First-principles data

According to hybrid DFT (HSE06), NiGa2O4 (Imma) has a calculated band gap of 3.02 eV. As measured, NiGa2O4 (alloy, Fd-3m) has a band gap of 3.8 eV (film, spectroscopic ellipsometry). According to DFT (r2SCAN), Sc3IrRhPb (I4/mmm) has a formation energy of -0.89 eV per atom. At the DFT-LDA level, Au2CO3 (P21/m) (remark: doubtful: it includes the strain energy of another functional's geometry) shows a formation energy of -0.58 eV per atom. At the DFT (PBEsol) level, Zr3Pd2Ni2Bi2As2 (Pm) shows a density of states within about 0.4 eV of the Fermi level of 0.424 states/eV per atom. According to DFT (PBEsol), TaMoIrRh (Pmmm) has a lowest optical phonon at the zone centre (negative if imaginary) of 117.9 cm⁻¹. At the PET-OMat-S (machine-learned potential) level, La2MnCuSi4 (Amm2) shows a formation energy of -0.57 eV per atom. At the DFT (PBEsol) level, Ge2SnC2 (Ima2) shows a density of states within about 0.2 eV of the Fermi level of 0.379 states/eV per atom. At the HLE17 level, Tl2BaPb2Te4 (C2/m) (remark: doubtful) shows a mean electron effective mass of 0.34 electron masses. At the DFT (PBEsol) level, Hf2SnGeO8 (Pmmn) shows a calculated band gap of 2.09 eV. According to DFT (PBEsol), CaLa2O4 (Fd-3m) has a bulk modulus of 96 GPa. According to hybrid DFT (HSE06), Na2AlBSe4 (I-4) has a formation energy of -0.87 eV per atom. According to DFT (PBEsol), SnGe2O6 (P-31m) (remark: doubtful: two programs disagree under PBEsol) has a hole mass (harmonic mean over directions) of 2.366 m_e. At the hybrid DFT (HSE06) level, Tl2GeClBr5 (I4mm) shows a formation energy of -0.82 eV per atom. According to PET-MAD-S 1.6+D3(BJ) (machine-learned potential), MgHg2Te3 (Cmc21) has a volume of 34.3 Å³ per atom. At the Stillinger-Weber (force field) level, tiemannite (HgSe) (+3.6% shear, axes [110] and [001]) shows an energy relative to the unstrained cell of 2.589 meV/atom and a shear stress of 0.818 GPa. According to GAM, LaAu2Hg2 (I4/mmm) has a calculated band gap of 0.00 eV. At the r²SCAN+D3(BJ) level, TlOCl (Pmmn) shows a shear modulus (Hill average) of 16.59 GPa, a Young's modulus (Hill average) of 42.26 GPa and a Poisson's ratio (Hill average) of 0.274. At the hybrid DFT (HSE06) level, Na6Si2O7 (P2/c) (under biaxial strain of +1% in the (001) plane) shows a calculated band gap of 5.01 eV. According to PET-OMat-S (machine-learned potential), Cd3Zn2Se3TeS (Cm) has a volume of 27.6 Å³ per atom. At the DFT (r2SCAN) level, In2O3 (C2/m) (under biaxial strain of -1.5% in the (001) plane) shows a volume of 12.1 Å³ per atom. Experiment gives unstrained In2O3 (R-3c) a volume of 12.61 Å³/atom (diffraction). According to DFT (PBEsol), Sr2CuO2Cl2 (I4/mmm) (uniaxial strain ∥ [110]: +3%) has a volume of 17.4 Å³ per atom. Measurements on unstrained Sr2CuO2Cl2 (I4/mmm) find a volume of 17.63 Å³/atom (diffraction). According to OFR2, CaMnF6 (P312) has a formation energy of -3.00 eV per atom. At the DFT (PBEsol) level, titanite-type CaGe2O5 (C2/c) (at a pressure of 8 GPa) shows a volume of 10.8 Å³ per atom. In the lab, CaGe2O5 (P1) at ambient pressure shows a volume of 11.28 Å³/atom (diffraction). According to vdW-DF-cx, NaLi2Rh3S6 (R-3) (remark: doubtful) has a mean electron effective mass of 0.40 electron masses. At the rev-vdW-DF2 level, AuBr3 (P21/c) (remark: doubtful) shows a hole mass (harmonic mean over directions) of 2.270 m_e. At the HSE12 level, ScAgZnAl (F-43m) shows a lowest optical phonon at the zone centre (negative if imaginary) of 121.7 cm⁻¹. According to hybrid DFT (HSE06), rock-salt CdS (Fm-3m) (under biaxial strain of +3.6% in the (111) plane) has a calculated band gap of 1.11 eV. Experiment gives unstrained CdS (phase not stated) a band gap of 2.4 eV (direct, bulk). According to HSE06+D3, HfSnPtSe6 (R3) (at a pressure of 3 GPa) has a volume of 22.8 Å³ per atom. According to MACE-MPA-0 (machine-learned potential), GeHfO3 (R3m) has a formation energy of -2.67 eV per atom. At the hybrid DFT (HSE06) level, Mg2PtAl (P63/mmc) shows a bulk modulus of 96 GPa. At the hybrid DFT (HSE06) level, EuI3O9 (P21/c) shows a net magnetic moment of 0.46 μB per atom. According to DFT (PBEsol), NiZn2Cu4 (R3m) has a density of states within about 0.2 eV of the Fermi level of 0.443 states/eV per atom.